Computed values

compound & space group & system & theory & result & lab value \\
\hline
Bi2STeI2 & Pm, monoclinic & isolated sheet, 2-layer-thick film & HISS+SOC & theoretical min. direct gap 0.948 eV & - \\
Ca5S4Se & C2/m, monoclinic & (1 1 0)-oriented surface, 7.6 Å slab & LDA & theoretical min. direct gap 2.073 eV & - \\
RbAuS2 (rubidium gold sulfide) & Cmcm, orthorhombic & (1 0 0)-oriented surface, 8.5 Å slab & r²SCAN & theoretical min. direct gap 0.951 eV & - \\
SrCu2SiS4 & I-42m, tetragonal & (1 0 0)-oriented surface, 15.3 Å slab & HSE03 & theoretical min. direct gap 2.318 eV & bulk SrCu2SiS4 (P31): smallest direct gap 3.4 eV (powder, diffuse reflectance) \\
K3LaF6 (potassium lanthanum fluoride) & C2/m, monoclinic & (0 1 0)-oriented surface, 6.7 Å slab & HSE06 & theoretical min. direct gap 7.176 eV & - \\
Zn3S2Se & P3m1, trigonal & (11-20)-oriented surface, 7.7 Å slab & TPSS & theoretical min. direct gap 2.490 eV & - \\
RbBaBr3 (rubidium barium bromide) & Pmmn, orthorhombic & (1 0 0)-oriented surface, 7.3 Å slab & HSE06 & theoretical min. direct gap 4.866 eV & - \\
Ca2TeCl2 & P-3m1, trigonal & (11-20)-oriented surface, 9.0 Å slab & HSE06 & theoretical min. direct gap 3.389 eV & - \\
NaMg2AlS4 (sodium magnesium aluminum sulfide) & I-42m, tetragonal & (1 0 0)-oriented surface, 6.0 Å slab & HISS & theoretical min. direct gap 3.367 eV & - \\
Li2PbF6 (lithium lead fluoride) & P-31m, trigonal & (11-20)-oriented surface, 7.6 Å slab & HISS & theoretical min. direct gap 2.985 eV & - \\
Sn2InSbTe5 & P2_1, monoclinic & isolated sheet, 2-layer-thick film & HSE06 & theoretical min. direct gap 1.205 eV & - \\
MgY2F8 (magnesium yttrium fluoride) & C2/m, monoclinic & (1 1 0)-oriented surface, 11.0 Å slab & HSE06 & theoretical min. direct gap 8.268 eV & - \\
In8TeS2Se5 & Pm, monoclinic & isolated sheet, 2-layer-thick film & HISS & theoretical min. direct gap 2.185 eV & - \\
ilmenite ZnSnO3 & - & (10-11)-oriented surface, 13.1 Å slab & HSE06 & theoretical min. direct gap 3.005 eV & bulk ZnSnO3 (R-3): band gap 3.7 eV (powder, optical absorption) \\
PbAl2ZrO6 (lead aluminum zirconium oxide) & P-3m1, trigonal & (10-10)-oriented surface, 11.9 Å slab & r²SCAN & theoretical min. direct gap 2.180 eV & - \\
Ga2Se3 & C2/m & sheet, 2 layers & HISS & theoretical min. direct gap 2.407 eV; hole conductivity effective mass (directional harmonic mean) 0.360 m_0 & bulk Ga2Se3 (α, sphalerite, F-43m): smallest direct gap 2.1 eV \\
Ba2OHI & - & (100)-oriented film, thickness: approx. 12 Å, indexing: ordered cell & WC & theoretical min. direct gap 3.528 eV & - \\
Sc2S3 (scandium sulfide) & P-3m1, trigonal & isolated sheet, 3-layer-thick film & HSE06+D3 & theoretical min. direct gap 3.365 eV; hole conductivity effective mass (directional harmonic mean) 1.077 m_0 & bulk Sc2S3 (Fddd): band gap 2.8 eV \\
Cu2CdSiSe3Te & Cm & (010) surface, 8.2 Å film & HSEsol & theoretical min. direct gap 2.229 eV & - \\
Tl2GeF6 & P-3m1 & (11-20) surface, 8.7 Å film & HSE06 & theoretical min. direct gap 5.896 eV & - \\
LuTlPo2 & R-3m, rhombohedral & - & PBEsol & theoretical min. direct gap 0.560 eV & - \\
LuSbI6 & C2, monoclinic & isolated sheet, 3-layer-thick film & r2SCAN+D4 & theoretical min. direct gap 2.840 eV & - \\
Pb5SSe2Te2 & Immm, orthorhombic & (0 0 1)-oriented surface, 11.0 Å slab & vdW-DF2 & theoretical min. direct gap 0.196 eV & - \\
AuBiO2 & - & (001) film, about 12 Å thick (on the ordered crystal's own axes), with Sb for the outermost Bi & PBEsol+D3(BJ) & theoretical min. direct gap 1.813 eV & - \\
GaAlAsSb & Pmc21 & (010) surface, 7.2 Å film & HSE12s & theoretical min. direct gap 1.073 eV & - \\
In4P3Sb & R3m & (11-20) surface, 6.4 Å film & LDA & theoretical min. direct gap 0.617 eV & - \\
Li2BaSiTe4 & I-42m, tetragonal & (1 0 0)-oriented surface, 11.2 Å slab & HSE06 & theoretical min. direct gap 1.992 eV & - \\
Sr2Pb & Pnma & (001) surface, 10.1 Å film & HISS & theoretical min. direct gap 0.314 eV & - \\
In4GaNAs4 & I-4, tetragonal & (1 0 0)-oriented surface, 13.6 Å slab & HSE06 & theoretical min. direct gap 1.231 eV & - \\
BaSn2Te3 & P-1 & (010) surface, 7.0 Å film & HSE06 & theoretical min. direct gap 0.832 eV & - \\
Ca2PF & Pmmn & (010) surface, 10.6 Å film & HSE12 & theoretical min. direct gap 0.667 eV & - \\
InGa4P4As & R3m, rhombohedral & (11-20)-oriented surface, 3.9 Å slab & HSE06 & theoretical min. direct gap 2.718 eV & - \\